Co3NiPt4 (I4/mmm) by DFT-PBEsol → electron-phonon mass enhancement parameter λ of minority-spin carriers 0.46, transport EPC parameter in the minority spin channel 0.50
CaYS2 (R-3m) by DFT-r2SCAN → EPC constant λ 0.34, Σλ_ν/λ for the three lowest phonon branches (ν = 1–3) 47 %, critical temperature for superconductivity 0.00 K, anisotropic Tc 0.00 K, electronic specific heat coefficient γ including electron-phonon enhancement 4.2 mJ/(K² mol of formula units), Fermi-level density of states g(EF) summed over spin 0.33 per eV per atom
lead (Fm-3m, no. 225) by PBEsol+SOC → EPC constant λ 1.57, critical temperature for superconductivity 6.5 K, anisotropic Tc 6.6 K, superconducting transition temperature from the McMillan formula 6.1 K, critical temperature Tc estimated with the Allen–Dynes equation 6.7 K, superconducting gap parameter Δ 1.2 meV; vs observed: electron–phonon coupling constant = 1.55 (fcc), superconducting temperature = 7.2 K (roughly)
Nb3Sb (Pm-3n, no. 223) by DFT-r2SCAN → EPC constant λ 0.35, Σλ_ν/λ for the three lowest phonon branches (ν = 1–3) 12 %, critical temperature for superconductivity 0.12 K, anisotropic Tc 0.00 K, superconducting transition temperature from the McMillan formula 0.14 K, critical temperature Tc estimated with the Allen–Dynes equation 0.14 K; vs observed: electron–phonon coupling constant = 0.3 (A-15, average over Fermi surface, heat capacity), superconducting temperature = 0.2 K
B2 MgAg (Pm-3m, no. 221) by DFT-r2SCAN → EPC constant λ 0.24, Σλ_ν/λ for the three lowest phonon branches (ν = 1–3) 67 %, critical temperature for superconductivity 0.00 K, anisotropic Tc 0.00 K, electronic specific heat coefficient γ including electron-phonon enhancement 1.6 mJ/(K² mol of formula units), Fermi-level density of states g(EF) summed over spin 0.27 per eV per atom
HfTi2N (Cmmm, no. 65) by DFT-r2SCAN → EPC constant λ 0.24, Σλ_ν/λ for the three lowest phonon branches (ν = 1–3) 38 %, critical temperature for superconductivity 0.00 K, anisotropic Tc 0.00 K, electronic specific heat coefficient γ including electron-phonon enhancement 4.5 mJ/(K² mol of formula units), Fermi-level density of states g(EF) summed over spin 0.39 per eV per atom
YRu4Sn6 (I-42m, no. 121) by PBEsol+SOC → EPC constant λ 0.41, Σλ_ν/λ for the three lowest phonon branches (ν = 1–3) 18 %, critical temperature for superconductivity 0.30 K, anisotropic Tc 0.30 K, superconducting transition temperature from the McMillan formula 0.35 K, critical temperature Tc estimated with the Allen–Dynes equation 0.35 K
Ru2B3 (P63/mmc, no. 194) by DFT-r2SCAN → EPC constant λ 0.13, Σλ_ν/λ for the three lowest phonon branches (ν = 1–3) 20 %, critical temperature for superconductivity 0.00 K, anisotropic Tc 0.00 K, electronic specific heat coefficient γ including electron-phonon enhancement 2.4 mJ/(K² mol of formula units), Fermi-level density of states g(EF) summed over spin 0.18 per eV per atom
cubic perovskite SrCoO3 (Pm-3m) by DFT-PBEsol → electron-phonon mass enhancement parameter λ of minority-spin carriers 0.88, transport EPC parameter in the minority spin channel 0.99
HoAuIn (P-62m, no. 189) by DFT-r2SCAN → EPC constant λ 0.31, Σλ_ν/λ for the three lowest phonon branches (ν = 1–3) 46 %, superconducting critical temperature Tc in the absence of 4f moments 0.00 K, superconducting transition temperature from an anisotropic calculation without 4f moments 0.00 K, electronic specific heat coefficient γ including electron-phonon enhancement 2.9 mJ/(K² mol of formula units), Fermi-level density of states g(EF) summed over spin 0.31 per eV per atom
YRh2 (Fd-3m) by DFT-r2SCAN → EPC constant λ 0.29, Σλ_ν/λ for the three lowest phonon branches (ν = 1–3) 23 %, critical temperature for superconductivity 0.00 K, anisotropic Tc 0.00 K, electronic specific heat coefficient γ including electron-phonon enhancement 4.3 mJ/(K² mol of formula units), Fermi-level density of states g(EF) summed over spin 0.47 per eV per atom
SrCuSn2 (Cmcm, no. 63) by PBEsol+SOC → EPC constant λ 0.52, Σλ_ν/λ for the three lowest phonon branches (ν = 1–3) 49 %, critical temperature for superconductivity 0.60 K, anisotropic Tc 0.87 K, superconducting transition temperature from the McMillan formula 0.71 K, critical temperature Tc estimated with the Allen–Dynes equation 0.73 K